First-principles data

Within PBE+D3(BJ), zinc blende CdTe (F-43m) is found to have a volume of 35 Å3/atom. As measured, it has a volume of 34.01 Å³/atom (diffraction).
ordered Cd<sub>0.2</sub>Hg<sub>0.8</sub>Se (I-4m2) was studied in PET-OMAD-S (machine-learned potential), where its volume equals 29 Å3/atom.